Calculated properties

crystal & space group & case & functional & remark & result & experimental value \\
\hline
TaAu5 & C2/m & at 6 GPa & r2SCAN & - & DOS within ~0.2 eV of E$_{F}$ 0.410 states/eV per atom & - \\
monoclinic lanthanum lutetium niobium oxide LaLuNb$_{2}$O$_{8}$ & Cm & - & HISS & - & calculated E$_{g}$^dir 5.305 eV & - \\
tetragonal Pd-Al compound Pd$_{8}$Al & I4/mmm & - & HSE06 & - & calculated energy gap 0.0 eV & - \\
Sc3In2Al2N7 & R-3m & - & vdW-DF-cx & doubtful: it includes the strain energy of another functional's geometry & formation energy per atom -1.4 eV atom⁻¹ & - \\
YSeF & P63mc & - & RPA@r2SCAN & - & formation energy per atom -3.0 eV atom⁻¹ & - \\
tetragonal vanadium chromium selenide VCrSe$_{2}$ & P-4m2 & - & rVV10 & - & V/N 20 Å^3/atom & - \\
CaInF6 & Fm-3m & - & HSE06 & - & V/N 20 Å^3/atom & - \\
2H-AgAlO$_{2}$ & - & - & r2SCAN & - & a 2.880 Å; c-axis length 12.26 Å; ρ$_{calc}$ 6.293 g/cm3; mean NN distance 1.966 Å; distance from aluminum to the closest atom in its first coordination shell 1.917 Å; longest Al–X distance (X = first-shell neighbor) 1.917 Å & a = 2.896, c = 12.219 Å (diffraction) \\
rhombohedral MgCd$_{4}$Se$_{3}$Te$_{2}$ & R3m & - & PBEsol & - & Debye characteristic temperature from elastic data 177.4 K & - \\
CoPdSi2 & Pmc21 & - & PET-OMat-S (machine-learned potential) & - & G$_{H}$ 80.32 GPa; Young's modulus (Voigt–Reuss–Hill average) 207.6 GPa; Voigt-Reuss-Hill Poisson ratio ν$_{VRH}$ 0.292; longitudinal wave speed c$_{L}$ in a polycrystal 6.289 km/s; speed of sound (shear waves, polycrystal) 3.406 km/s; Debye characteristic temperature from elastic data 477.8 K & - \\
orthorhombic TiSi$_{4}$C$_{5}$ & Imm2 & - & PBEsol & - & formation energy per atom -0.2 eV atom⁻¹ & - \\
CsErS2 & R-3m & - & LDA (VWN) & - & net magnetic moment μ 0.8 μB/atom & - \\
cubic gadolinium scandium carbide Gd$_{3}$ScC & Pm-3m & on the lattice of Gd3ScO & PBEsol+SOC & - & DOS within ~0.2 eV of E$_{F}$ 1.503 states/eV per atom; largest on-site spin moment 6.849 μB; magnitude of the largest atomic orbital magnetic moment 0.018 μB & - \\
cubic Mg$_{4}$Te$_{3}$S & P-43m & - & vdW-DF3-opt2 & - & speed of sound (shear waves, polycrystal) 1.980 km/s; Debye characteristic temperature from elastic data 211.8 K & - \\
ScInN2 & Pmmn & at 6 GPa & r2SCAN & - & V/N 12 Å^3/atom & - \\
cubic hafnium palladium germanide HfPdGe & F-43m & - & LDA & without LO-TO splitting & highest-frequency Γ mode without LO–TO splitting 213 cm^-1 & - \\
tetragonal Pt-Pd-Li-Ag compound Pt$_{4}$Pd$_{6}$LiAg & I4/mmm & - & AM05 & doubtful: it includes the strain energy of another functional's geometry & formation energy per atom -0.1 eV atom⁻¹ & - \\
tetragonal Na$_{2}$BiOF$_{5}$ & I4mm & - & PBEsol & - & V/N 17 Å^3/atom & - \\
orthorhombic ScTaN$_{2}$O & Fmm2 & - & r2SCAN & - & calculated energy gap 1.8 eV & - \\
monoclinic AlGa$_{3}$N$_{3}$Sb & Cm & - & HSE06 & - & lowest q = 0 optical phonon frequency ν$_{opt}$ (minus sign if imaginary) 63.74 cm^-1 & - \\
hexagonal Ba-Cu-Sn compound BaCuSn & P-6m2 & - & LDA & - & V/N 28 Å^3/atom & - \\
tetragonal Ti-Co compound Ti$_{2}$Co & I4/mmm & at 8 GPa & HSE06 & - & V/N 14 Å^3/atom & Ti2Co (Fd-3m) at ambient pressure: volume = 12.70 Å³/atom (diffraction) \\
tetragonal Ti-Nb-Ru compound Ti$_{3}$NbRu$_{4}$ & P4/mmm & - & r2SCAN & - & formation energy per atom -0.7 eV atom⁻¹ & - \\
tetragonal Cs$_{2}$GeCl$_{5}$I & I4mm & -0.75% biaxial strain in the (110) plane & BEEF-vdW & - & V/N 36 Å^3/atom & - \\